* MgHfGa2 (space group P4/mmm): PET-OMAD-S (machine-learned potential) elastic constant C44 54.10 GPa, polycrystalline Poisson's ratio ν (Hill average) 0.238, longitudinal wave velocity of the polycrystalline aggregate 4.249 km s⁻¹, transverse elastic wave velocity in the polycrystal 2.492 km s⁻¹, θD from elastic constants 318.1 K
* Ga1 P1 Se2 Te2 (space group P1): GGA-PBEsol atomic volume 28.2 Å³ per atom
* Ag2 Ga1 In1 Se2 Te2 (space group C2), +2% equibiaxial strain in (001): r2SCAN meta-GGA atomic volume 30.0 Å³ per atom
* Ag1 As2 In3 Te2 (space group P4̄m2): HSE12 calculated band gap Eg 0.70 eV
* In3Ga5Se5S3 (space group P3m1), +1.5% biaxial strain in the (0001) plane: HSE06+D3(BJ) calculated band gap Eg 1.30 eV
* intermetallic MnCo₂Al (space group Fm3̄m): CHGNet 0.3.0 (machine-learned potential) (remark: without LO-TO splitting) highest-frequency Γ mode without LO–TO splitting 313 cm^-1
* intermetallic BaAuPb₃ (space group I4mm): PET-OMat-S (machine-learned potential) (remark: doubtful: it relaxed to a cell whose proportions differ from the given one's by over 8%) formation energy -0.39 eV per atom
* Ac1 H1 K1 P1 (space group P4/nmm): HSE06 hybrid DFT mass per unit volume 5.365 g/cm³, mean NN distance 2.836 Å, lattice parameter along the a axis 4.430 Å, c-axis lattice parameter 9.403 Å, average distance from the K site to its 4 nearest neighbors 3.133 Å
* As2 Ga4 N1 Sb1 (space group I4̄2m): TASK electron effective mass 0.07 m₀
* Ag4Al3 (space group Immm), -1% biaxial strain in the (001) plane: HISS mean density of states in a window of roughly ±0.2 eV centred on EF 0.209 states/eV per atom, energy relative to the unstrained structure 1.494 meV/atom, average in-plane normal stress (+ tensile, − compressive) -1.548 GPa
* zincblende BeSe (space group F4̄3m), at a pressure of 5 GPa: r2SCAN meta-GGA (remark: without LO-TO splitting) highest-frequency Γ mode without LO–TO splitting 537 cm^-1; vs expt.: BeSe (F-43m): highest zone-centre phonon 501 cm⁻¹ (film, Raman scattering)
* Bi1 Mg2 P3 Si2 (space group C2): HSE06 hybrid DFT calculated minimum vertical band gap 1.429 eV, harmonic mean of the directional hole effective masses 0.283 m₀
* intermetallic ReAlSn (space group P4/nmm): PET-OMAD-S (machine-learned potential) Voigt–Reuss–Hill shear modulus 103.4 GPa, Young's modulus E in the Hill approximation 255.4 GPa, elastic constant C11 278.6 GPa, elastic constant C12 114.0 GPa, elastic constant C13 109.2 GPa, elastic constant C33 231.6 GPa
* CrS (chromium sulfide) (space group P6₃/mmc): LDA (VWN) (remark: not the ground state) mean density of states in a window of roughly ±0.2 eV centred on EF 0.752 states/eV per atom, near-EF spin polarization 39.41 %, largest on-site spin moment 3.235 μB; vs expt.: CrS (C2/c): ordered moment 3.4 μB (for Cr, 77 K)
* chalcopyrite ZnSiN₂, at a pressure of 10 GPa: PBEsol on HSE06 bands with spin–orbit coupling spherically averaged electron mobility μn (300 K) 444.3 cm2/V·s, basal-plane electron mobility at 300 K 498.1 cm2/V·s, c-axis electron mobility at 300 K 336.7 cm2/V·s, directionally averaged hole mobility at 300 K 51.04 cm2/V·s, 300 K ab-plane hole mobility μh 52.42 cm2/V·s, hole mobility μh along [001] at 300 K 48.30 cm2/V·s
* Sc3YAl8 (space group P3m1): OFR2 mean density of states in a window of roughly ±0.4 eV centred on EF 0.578 states/eV per atom